{"compound": "SrNiSi", "space_group": "P4/nmm", "method": "rev-vdW-DF2", "theoretical band gap E_g [eV]": 0.0}
{"compound": "InAl2BP4", "space_group": "P3m1", "method": "HSE06", "theoretical band gap E_g [eV]": 0.9}
{"compound": "BaZrN2", "space_group": "P4/nmm", "method": "PBEsol", "bulk modulus B_0 [GPa]": 110}
{"compound": "SnSi7C8", "space_group": "F-43m", "method": "HSE06", "theoretical lowest direct bandgap [eV]": 2.240}
{"compound": "Rb2Ag2ThS4", "space_group": "C2/m", "system": "in the K2Ag2ThS4 lattice", "method": "r2SCAN", "ε_s": 10}
{"compound": "NbRuIrCo", "space_group": "Pmmm", "system": "P = 4.5 GPa", "method": "PBEsol", "average volume per atom [Å³/atom]": 13}
{"compound": "FrCsKLaI6", "space_group": "F-43m", "method": "HSE06", "theoretical band gap E_g [eV]": 4.5}
{"compound": "TeSe3O", "space_group": "P1", "method": "r2SCAN+D3(BJ)-ATM", "theoretical band gap E_g [eV]": 1.4}
{"compound": "ScGaZnO4", "space_group": "R3m", "method": "DSH", "theoretical lowest direct bandgap [eV]": 5.590}
{"compound": "MoB3 (molybdenum triboride)", "space_group": "R-3m", "system": "+1.6% biaxial strain parallel to (0001)", "method": "HSE12s", "theoretical band gap E_g [eV]": 0.0}
{"compound": "Bi2ScO4F", "space_group": "C2/m", "method": "r2SCAN", "remark": "doubtful", "hole eff. mass (directional harmonic avg.) [mₑ]": 0.984}
{"compound": "Pt3Al", "space_group": "P-6m2", "method": "PBEsol", "ΔH_f [eV per atom]": -0.5, "lab value": "Pt3Al (P4/mbm): formation enthalpy -280 kJ/mol, or -0.7255 eV/atom (quoted from the de Boer 1988 and Pretorius 1991 compilations)"}
{"compound": "NbSiSb", "space_group": "P4/nmm", "method": "r2SCAN", "electronic density of states near the Fermi level (within about 0.2 eV) [states/eV per atom]": 0.157}
{"compound": "VFeSb", "space_group": "P63/mmc", "system": "+3% uniaxial strain along [1-100], other dimensions held", "method": "HSE06", "remark": "doubtful", "spin polarization around the Fermi energy [%]": -3.23, "largest on-site spin moment [μB]": 2.593}
{"compound": "Li2GaVO4", "space_group": "I-4", "method": "HSEsol", "bulk modulus B_0 [GPa]": 95}
{"compound": "zinc-blende magnesium selenide", "system": "-2.25% biaxial strain parallel to (110)", "method": "MS1", "average volume per atom [Å³/atom]": 26}